potassium metasilicate (P2<sub>1</sub>/c)
functional: LAK
mean atomic volume: 16.6 Å³ per atom
measured: volume = 16.80 Å³/atom (diffraction)

intermetallic La<sub>3</sub>Ni (Pnma)
functional: GGA-PBE
cell parameter a: 7.175 Å
unit-cell edge length b: 10.254 Å
c-axis length: 6.607 Å

layered perovskite Sr2RuO4 (I4/mmm)
functional: LDA
B<sub>0</sub>: 168 GPa

LiMgPO4 (Pnma)
functional: r²SCAN+D4
mean atomic volume: 9.8 Å³ per atom
measured: volume = 10.05 Å³/atom (diffraction)

strontium hafnium oxide (Pnma)
functional: r²SCAN
cell parameter a: 5.798 Å
unit-cell edge length b: 8.164 Å
c-axis length: 5.768 Å
measured: a = 4.069 Å (perovskite, pseudocubic one-formula cell, on the paper's own axes)

zinc-blende ZnS (F-43m)
functional: PBE0
theoretical energy band gap: 3.96 eV
measured: band gap = 3.7 eV (zincblende, 300 K)

Heusler Ru2MnGa (Fm-3m)
functional: r²SCAN+D3
formation energy from the elements: -0.35 eV per atom

hexagonal indium(III) nitride
functional: r²SCAN+rVV10
shear modulus (isotropic average): 55.6 GPa
E<sub>iso</sub>: 148 GPa
Poisson's ratio (polycrystalline average): 0.329
elastic stiffness coefficient c<sub>11</sub>: 226 GPa
elastic stiffness coefficient c<sub>12</sub>: 115 GPa
elastic stiffness coefficient c<sub>13</sub>: 96.0 GPa
measured: C12 = 104 GPa (wurtzite, 300 K); InN (P63mc): C11 = 225 GPa (film, grazing-incidence inelastic x-ray scattering), C13 = 108 GPa (film, grazing-incidence inelastic x-ray scattering)

Bi<sub>2</sub>Mo<sub>2</sub>O<sub>9</sub> (bismuth molybdenum oxide) (P2<sub>1</sub>/c)
functional: GGA-PBEsol
remark: the highest polar mode's
frequency of the q = 0 transverse optical mode: 903 1/cm

α-BiBO (C2)
functional: HSEsol
B<sub>0</sub>: 51 GPa
measured: bulk modulus = 38 GPa (high-pressure powder XRD)

tungsten(VI) oxytetrachloride (I4)
functional: B3LYP
remark: it relaxed far from the starting structure; the highest of several in any direction
ω<sub>LO</sub>(Γ): 934 1/cm

A15 Nb<sub>3</sub>Pb
functional: revPBE
mean atomic volume: 19.6 Å³ per atom
measured: volume = 18.30 Å³/atom (diffraction)

EuZnGeS4 (Fddd)
functional: r²SCAN+D3
local spin moment on Eu: 6.81 μ_B

tetragonal TlInTe2 (I4/mcm)
functional: B3LYP
theoretical smallest valence-to-conduction band separation at the same k-point: 1.87 eV

vacancy-ordered double perovskite Rb2TeBr6 (Fm-3m)
functional: BLYP
formation energy from the elements: -1.06 eV per atom

rhombohedral caesium germanium iodide
functional: PBE0
mean atomic volume: 45.2 Å³ per atom
measured: volume = 42.79 Å³/atom (293 K, diffraction)

foordite tin niobate
functional: revPBE
mean atomic volume: 13.8 Å³ per atom
measured: volume = 12.87 Å³/atom (diffraction)

γ-indium(II) selenide (R3m)
functional: SCAN
cell parameter a: 4.034 Å
c-axis length: 25.751 Å
measured: a = 4.005, c = 24.96 Å (rhombohedral, X-ray diffraction)

SrBi2Nb2O9 (Cmc21), on the r2SCAN structure
functional: QSGW
theoretical energy band gap: 4.81 eV
measured: band gap = 3.43 eV (orthorhombic)

YGG (Ia-3d)
functional: PBE+D3
shear modulus (isotropic average): 82.2 GPa
E<sub>iso</sub>: 211 GPa
Poisson's ratio (polycrystalline average): 0.282
elastic stiffness coefficient c<sub>11</sub>: 263 GPa
elastic stiffness coefficient c<sub>12</sub>: 110 GPa
elastic stiffness coefficient c<sub>13</sub>: 110 GPa
measured: shear modulus = 92 GPa (garnet, single crystal, average from measured elastic constants, Brillouin scattering), Young's modulus = 235 GPa (garnet, single crystal, average from measured elastic constants, Brillouin scattering), Poisson's ratio = 0.28 (garnet, single crystal, average from measured elastic constants, Brillouin scattering), C11 = 287 GPa (single crystal), C12 = 117.3 GPa (garnet, single crystal, 300 K)

rock-salt silver(I) bromide
functional: revPBE
highest Γ phonon frequency (with NAC): 108 1/cm
ω<sub>LO</sub>(Γ): 108 1/cm
measured: zone-centre LO phonon = 139 cm⁻¹

monoclinic nickel diphosphide
functional: GGA-PBEsol
cell parameter a: 6.329 Å
unit-cell edge length b: 5.565 Å
c-axis length: 5.576 Å
crystallographic angle β: 119.76 °
measured: a = 6.374, b = 5.616, c = 5.629 Å (single crystal, 100 K, single-crystal X-ray diffraction, on the paper's own axes)

hcp Re (P63/mmc)
functional: B3LYP
mean atomic volume: 15.1 Å³ per atom
measured: volume = 14.71 Å³/atom (diffraction)

FeBr2 (P-3m1), on the r2SCAN+D4 structure
functional: HSE
remark: on the structure from r²SCAN+D4, of the electrons alone, at long wavelengths
refractive index n: 1.98
optical anisotropy Δn: 0.221